DFT results

RuTiSi (Pnma) was studied in MS0, where its density of electronic states g(E) within roughly 0.4 eV on either side of the Fermi level equals 0.384 states/eV per atom.

The (001) surface of YInO3 (Pnma) (10.9 Å film) was studied in SG4, where its ionization potential equals 5.5 eV.

Within r2SCAN meta-GGA, Ni3Ti5 (Im-3m) is found to have a formation energy of -0.2 eV/atom.

A slab model of the (11-20) surface of ruthenium monoboride (approximately 7 Å thick, with Co on the outermost Ru sites) was studied in HSE06 hybrid DFT (remark: doubtful), where its WF equals 4.0 eV.

Y3LuCu4C4 (I-42m) was studied in vdW-DF, where its density of electronic states g(E) within roughly 0.4 eV on either side of the Fermi level equals 0.327 states/eV per atom.

Within r2SCAN meta-GGA, the point defect Li_Cu in CuCo4Ta (F-43m) (1/4 substitution) is found to have a density of electronic states g(E) within roughly 0.4 eV on either side of the Fermi level of 0.877 states/eV per atom, a spin polarization near the Fermi level of -48.72 %, a net μ_spin per cell of 22.11 Bohr magnetons and a maximum local spin moment of 1.698 Bohr magnetons.

Within HSE06 hybrid DFT, BiNiLa (P6_3/mmc) is found to have a density of electronic states g(E) within roughly 0.4 eV on either side of the Fermi level of 0.333 states/eV per atom.

Within MGGAC, V substituting for Mo in ZnMoO4 (P21/c) (1 in 4) is found to have a calculated largest eigenvalue gap in the neighborhood of the Fermi level of 4.010 eV and a calculated occupied-unoccupied gap of 0.252 eV. Experiment gives undoped ZnMoO4 (wolframite, P2/c) a band gap of 3.22 eV.

Within DFT (PBEsol), Co21B6Sn2 (Fm-3m) is found to have a lattice parameter a of 10.43 angstrom. In experiments on it, a = 10.601 Å (Cr23C6 type (tau)).

Zn substituting for Ga in rock-salt GaTe (Fm-3m) (1 in 27) was studied in r2SCAN meta-GGA, where its lattice parameter a equals 5.862 angstrom, its average nearest-neighbor distance at the 6-coordinate dopant site equals 2.897 angstrom and its relative change in mean atomic volume equals -0.322 %.

Within r2SCAN meta-GGA, AuRuIr2Ca2 (C2/m) is found to have a bulk modulus B0 of 151 GPa.

D03 triiron silicide was studied in DFT (PBEsol), where its density of electronic states g(E) within roughly 0.4 eV on either side of the Fermi level equals 0.930 states/eV per atom, its spin polarization near the Fermi level equals 20.70 % and its maximum local spin moment equals 2.482 Bohr magnetons. As measured, it has an ordered moment of 1.35 μB (DO3 ordered, for Fe, polarized neutron diffraction).

Within DFT (PBEsol), the point defect Y_Ag in 3R-silver indium oxide (1/16 substitution) (remark: doubtful) is found to have a substitution energy of -3.9 eV.

Within HISS+SOC, a (100)-oriented surface of Cu2Y2Mg (P4/mbm) (thickness t = 3.8 Å) is found to have a WF of 3.0 eV.

ordered MgPbTe0.25S0.75Se (P1) was studied in SevenNet-l3i5 (machine-learned potential), where its bulk modulus B0 equals 45 GPa.

A (010)-oriented surface of In5Au3Sb (Imm2) (thickness t = 20.9 Å) was studied in WC, where its density of electronic states g(E) within roughly 0.2 eV on either side of the Fermi level equals 0.391 states/eV per atom.

Si substituting for Ge in Cs2GeClBr5 (I4mm) (1 in 4) was studied in DFT (PBEsol), where its substitution energy equals -0.9 eV.

The point defect Va_S^0 in In6Se3S2 (C2/m) (33-atom simulation cell, with respect to the elemental phases) was studied in optB88-vdW (remark: doubtful: it includes the strain energy of another functional's geometry), where its defect formation enthalpy ΔHf equals 1.7 eV.

A (100)-oriented surface of PdTi2Si2 (P4/mbm) (thickness t = 6.2 Å) was studied in r2SCAN+SOC, where its WF equals 3.8 eV.

Within r2SCAN meta-GGA, the point defect Cd_Ga (8-fold site) in Ga3NiPt4Y2 (C222) (1/9 substitution) is found to have a lattice parameter a of 5.674 angstrom, a lattice constant b of 5.690 angstrom, a c of 11.13 angstrom, an average nearest-neighbor distance at the 8-coordinate dopant site of 2.763 angstrom and a relative change in mean atomic volume of 0.975 %.

Within r2SCAN+D3(BJ), N substituting for C (next to 6 W) in NbW2C3 (P-6m2) (1 in 12) is found to have a substitution energy of -1.6 eV.

La6TiNbBi10 (P-31m) was studied in PET-OMat-S (machine-learned potential), where its bulk modulus B0 equals 53 GPa.

Within HSEsol, a (010)-oriented surface of Hf2YCa3As6 (C2/m) (thickness t = 17.8 Å) is found to have a density of electronic states g(E) within roughly 0.2 eV on either side of the Fermi level of 0.269 states/eV per atom.

Within MGGAC, a (110)-oriented surface of InAgPdHf (F-43m) (thickness t = 9.3 Å) is found to have a density of electronic states g(E) within roughly 0.2 eV on either side of the Fermi level of 0.692 states/eV per atom.

Within HSE06 hybrid DFT, Sn2RhCo2Sc2 (Cm) is found to have a density of electronic states g(E) within roughly 0.4 eV on either side of the Fermi level of 0.384 states/eV per atom and a mixing energy relative to Sc2Rh3Sn2 and Sc2Co3Sn2 in the R3m structure of 19.05 meV/atom.

Within r2SCAN meta-GGA, Ba4TeSeH4 (Cmmm) is found to have a formation energy of -1.3 eV/atom.

Within HSE06 hybrid DFT, a (10-10)-oriented surface of Al3MnY3Ge2 (P-62m) (thickness t = 6.0 Å) (remark: not the ground state) is found to have a density of electronic states g(E) within roughly 0.2 eV on either side of the Fermi level of 0.264 states/eV per atom, a spin polarization near the Fermi level of -52.79 % and a maximum local spin moment of 3.994 Bohr magnetons.

A (11-20)-oriented surface of Co2VSi3 (R3m) (thickness t = 3.7 Å) was studied in HSE06 hybrid DFT (remark: doubtful: it includes the strain energy of another functional's geometry), where its E_surf equals 2.2 J/m2.

Within DFT (PBEsol), the point defect Ti_V in a sheet of CdV2Br6 (1/10 substitution) is found to have a net μ_spin per cell of 29 Bohr magnetons and a maximum local spin moment of 2.622 Bohr magnetons.

CaGeSeO6 (P312) was studied in MACE-MPA-0 (machine-learned potential), where its G_VRH equals 57.57 GPa, its E_VRH equals 147.9 GPa, its c11 equals 273.1 GPa, its c12 equals 112.5 GPa, its c13 equals 53.44 GPa and its c33 equals 133.4 GPa.

Within r2SCAN+D3(BJ), the point defect Pb_Ga (site 2 of 3) in Ga3In3S2Te4 (Cm) (1/9 substitution) is found to have a lattice parameter a of 18.61 angstrom, a lattice constant b of 4.097 angstrom, a c of 10.37 angstrom, an average nearest-neighbor distance at the 4-coordinate dopant site of 2.849 angstrom and a relative change in mean atomic volume of 1.724 %.

Within r2SCAN meta-GGA, the point defect Va_Cd^0 (site 5 of 6) in Cd6MgSe6Te (R3m) (periodic cell with 42 atoms) is found to have a calculated largest eigenvalue gap in the neighborhood of the Fermi level of 0.997 eV and a calculated occupied-unoccupied gap of 0.000 eV.